Simulation summary

formula, symmetry, system, functional, Raman scattering efficiency of the strongest peak in the 120–400 cm⁻¹ range [10⁻⁹ per cm and steradian], "total Raman dS/dΩ (non-LO modes, 120–400 cm⁻¹) [10⁻⁹ per cm and steradian]", fraction of the full spectrum's integrated Raman intensity due to the strongest line from 120 to 400 cm⁻¹ [%], maximum phonon frequency ω_max at the Gamma point (no NAC) [cm⁻¹], expt.
Cs2SiICl3, "Pnma, #62", window: 120 400, r²SCAN+rVV10, 512.7, 1519.5, 24, 411, -
lithium metaniobate (LiNbO3), "Pca2_1, #29", window: 120 400, r2SCAN, 599.5, 4141.1, 9, 893, "LiNbO3 (R-3): highest zone-centre phonon = 738 cm⁻¹ (powder, Raman scattering)"
Cs2GeICl3, Pnma, window: 120 400, r²SCAN+rVV10, 1778.2, 4154.1, 37, 295, -
hafnium(IV) oxide (HfO2), "Pbca, #61", window: 120 400, r2SCAN, 18.0, 136.9, 4, 797, HfO2 (P21/c): highest zone-centre phonon = 773 cm⁻¹ (Raman scattering)